Q: What does r2SCAN give for ordered Mg₀.₅Zn₀.₅Se (R-3m) (uniaxially strained by +2% along [0001]) (remark: without LO-TO splitting)?
A: The highest optical phonon frequency at Γ is 270 cm⁻¹.

Task: estimate the PBEsol result for Ru₃SiGe₄ (P3m1).
Answer: density of states within about 0.2 eV of the Fermi energy 0.710 states/eV per atom

Task: estimate the PBEsol result for W (Pm-3n).
Answer: density of states within about 0.2 eV of the Fermi energy 0.299 states/eV per atom and total energy with respect to the face-centered cubic phase -401.5 meV per atom

Q: What does PBE give for VW (Cmmm) (-2% biaxial strain in the (001) plane)?
A: The N(EF) is 0.861 states/eV per atom, the average Fermi velocity is 5.220 10⁵ m/s and the mean in-plane stress (negative in compression) is -7.546 GPa.

Q: What does r2SCAN+D3(BJ) give for chalcopyrite MgSnAs₂?
A: The hole conductivity effective mass (directional harmonic mean) is 0.195 m_e, the Voigt–Reuss–Hill shear modulus is 25.13 GPa, the Hill Young's modulus EH is 65.62 GPa, the elastic constant C11 is 77.58 GPa and the elastic constant C12 is 45.01 GPa.

Task: estimate the PBEsol result for rutile NbO₂ (P4₂/mnm).
Answer: density of states within about 0.2 eV of the Fermi energy 0.532 states/eV per atom

Q: What does PBE+U give for Rb₂V₂O₃F₂ (C2/m)?
A: The magnetic moment is 0.0 Bohr magnetons per atom.

Q: What does Tersoff (force field) give for 2H-Si₀.₅Ge₀.₅ (ε_biax = +2.4% in the (10-10) plane) (remark: without LO-TO splitting)?
A: The highest optical phonon frequency at Γ is 437 cm⁻¹.
When Si0.5Ge0.5 (diamond-type random alloy, Fd-3m) is measured, the highest zone-centre phonon is 490 cm⁻¹ (film, 300 K, Raman scattering).

Q: What does PBEsol give for Ba₂SrZr₃O₉ (P4/mmm)?
A: The computed bandgap energy is 3.1 eV.

Task: estimate the PBE result for Zr2NbN3 (Immm).
Answer: mass density 7.527 g/cm^3, average nearest-neighbor distance 2.256 Å, unit-cell parameter a 3.203 Å, b 4.532 Å, c 9.645 Å and mean distance between the niobium site and the 6 closest atoms 2.272 Å

Task: estimate the rSCAN result for RuMo₂Si₆ (P-3m1) (pressure: 3 GPa).
Answer: density of states within about 0.2 eV of the Fermi energy 0.503 states/eV per atom

Task: estimate the rigid-ion Morse (force field) result for SnGeO4 (I-4m2).
Answer: elastic constant C44 74.14 GPa, Hill-averaged Poisson ratio 0.315, polycrystalline longitudinal sound velocity 7.183 km/s, S-wave velocity of the polycrystalline material 3.733 km/s and θD from the mean sound velocity 548.0 K